First-principles data

Compound	Space group	Theory	Remark	Result	expt.
KAuTe	Cmcm	DFT-PBE	-	total magnetic moment per atom 0.00 Bohr magnetons per atom	-
Ge₃N₄	P3̄m1	DFT (r2SCAN)	-	calculated lowest direct bandgap 2.76 eV	-
CuMn2O5(OH)	Pmn21	r2SCAN+rVV10	-	ρ 5.32 g/cm^3; energy above the convex hull of competing phases 28 meV/atom; cohesive energy E_c 4.59 eV/atom	-
Mn2Si	P-3m1	DFT-PBE	-	total magnetic moment per atom 0.02 Bohr magnetons per atom	-
AuTe2Cl	Cmcm	r2SCAN+rVV10	-	volume per atom 28.9 Å^3/atom	volume 26.16 Å³/atom (diffraction)
LaAuO₂	Cmcm	r2SCAN+rVV10	-	ρ 8.82 g/cm^3; energy above the convex hull of competing phases 206 meV/atom; cohesive energy E_c 5.70 eV/atom	-
Cs₂MnO₂	I4/mmm	r2SCAN+rVV10	-	E_f -1.46 eV/atom	-
VMoCo₂	Fm3̄m	DFT (r2SCAN)	-	total magnetic moment per atom 1.18 Bohr magnetons per atom	-
UWCN	Pnma	DFT (r2SCAN)	the magnetic order is undecided	total magnetic moment per atom 0.00 Bohr magnetons per atom	-
Ba5I8Cl2	Immm	DFT-PBE	-	total magnetic moment per atom 0.00 Bohr magnetons per atom	-
NaHfI₅	P1̄	DFT (r2SCAN)	-	ρ 4.75 g/cm^3; energy above the convex hull of competing phases 8 meV/atom; cohesive energy E_c 3.13 eV/atom	-
ZnSnN₂	Pmc2₁	DFT (r2SCAN)	-	E_f -0.09 eV/atom	-